According to MACE-MPA-0 (machine-learned potential), beta′-AgMg (at the lattice parameters of AgCd) (remark: without LO-TO splitting) has a highest Γ-point phonon frequency of 169 1/cm. According to revPBE, Pd2GeSi (space group P2_1/m) has a D(E) averaged from about 0.2 eV below to about 0.2 eV above EF of 0.250 states/eV per atom. At the DFT-LDA level, GaYBi2 (space group P3m1) (remark: doubtful) shows a D(E) averaged from about 0.2 eV below to about 0.2 eV above EF of 0.078 states/eV per atom. At the DFT-LDA level, GaAl2As3 (space group Imm2) (at 4.5 GPa) shows a theoretical E_gap of 1.2 eV. According to DFT (PBEsol), rock-salt AlAs (space group Fm-3m) has a cell volume per atom of 18 A^3/atom. As measured, AlAs (F-43m) has a volume of 22.67 Å³/atom (diffraction). According to DFT (PBEsol), Cu2AlGaS4 (space group I-4) has a directionally averaged hole effective mass (harmonic mean) of 0.489 m_e. According to SevenNet-l3i5+D3(BJ) (machine-learned potential), LaLuO3 (space group P3m1) (-0.8% uniaxial strain parallel to [0001]) has a cell volume per atom of 14 A^3/atom. At the DFT (PBE) level, Sr2TiSnO6 (space group Fm-3m) (+1% biaxial strain in the (110) plane) shows a density of 5.513 g/cc, a nearest-neighbor distance averaged over all atoms of 2.153 Å, a smallest first-neighbour distance of oxygen of 1.969 Å, a distance from oxygen to the furthest atom in its first coordination sphere of 2.075 Å and a strain perpendicular to the (110) plane of -0.671 %. According to DFT (PBE), PbSi4C5 (space group I-4) (remark: doubtful: it includes the strain energy of another functional's geometry) has a formation energy per atom of 0.1 eV/atom. According to r2SCAN+D4, an ultrathin sheet of BiSbSe3 (remark: doubtful) has an E_vac − E_CBM of 5.0 eV. According to PBE+D3, NaBiS2 (space group I4_1/amd) has a cell volume per atom of 24 A^3/atom. At the vdW-DF-cx level, cubic diamond (C) (+3.6% equibiaxial strain in (001), other strain components zero) shows a strain energy of 48.96 meV atom⁻¹ and an average in-plane stress (σxx + σyy)/2 (tensile > 0) of 36.88 GPa. At the GFN1-xTB (tight binding) level, 3R-MoS2 (space group R3m) (at 2 GPa) (remark: doubtful: it relaxed to a cell whose proportions differ from the given one's by over 8%; without LO-TO splitting) shows a highest Γ-point phonon frequency of 410 1/cm. Experimentally, MoS2 (P63/mmc) at ambient pressure has a highest zone-centre phonon of 470 cm⁻¹ (300 K, infrared reflectivity). At the PBE+U level, ZnFeF5 (space group P-1) shows a magnetic moment per atom of 0.0 μB per atom. According to MACE-MPA-0 (machine-learned potential), SrEuCuO4 (space group I4mm) has a modulus of rigidity (Hill average) of 61.05 GPa, a VRH-averaged elastic modulus E of 157.4 GPa, an elastic modulus C11 of 199.8 GPa, an elastic modulus C12 of 68.24 GPa, an elastic modulus C13 of 91.13 GPa and an elastic modulus C33 of 229.6 GPa. According to DFT-LDA, ZrTiO4 (space group P2_1) (+3% uniaxial strain parallel to [010]) (remark: doubtful) has an electron effective mass of 1.79 m_e.